PBEsol run on hexagonal Re3As2S3 (No. 189) finished: volume = 15.8 Å³/atom
PBE+D3(BJ) run on tetragonal Cd5S2Se2Te (No. 119) finished: volume = 28.5 Å³/atom
PBE+D3(BJ) run on trigonal Li2Ag4Se3 (No. 164) finished: volume = 18.7 Å³/atom
PET-OMat-S (machine-learned potential) run on CoPtNi2Si4 (Pm), +2% biaxial strain in the (010) plane finished: volume = 13.0 Å³/atom
MACE-MPA-0 (machine-learned potential) run on monoclinic TaSbO5 (No. 6), +1.2% [010] uniaxial strain finished: volume = 14.4 Å³/atom
PBEsol run on rhombohedral GaAlSb2 (No. 160), -1.5% [11-20] uniaxial strain finished: volume = 28.7 Å³/atom
PBE run on VRuO4 (Cmmm), +1% biaxial strain in the (001) plane finished: volume = 10.3 Å³/atom
PBE run on rock-salt hafnium(III) nitride, under 10 GPa pressure finished: volume = 11.3 Å³/atom; vs experiment: HfN (Fm-3m) at ambient pressure: volume 11.53 Å³/atom (diffraction)
PBEsol run on tetragonal NbMoAl6 (No. 123), under 16 GPa pressure finished: volume = 13.9 Å³/atom
PET-MAD-S 1.6 (machine-learned potential) run on hexagonal SrIn2 (No. 191) finished: volume = 31.6 Å³/atom
PBEsol run on tetragonal TiHf (No. 123) finished: volume = 19.2 Å³/atom
LDA run on BiAuNAs (R3m), at 3 GPa finished: volume = 20.5 Å³/atom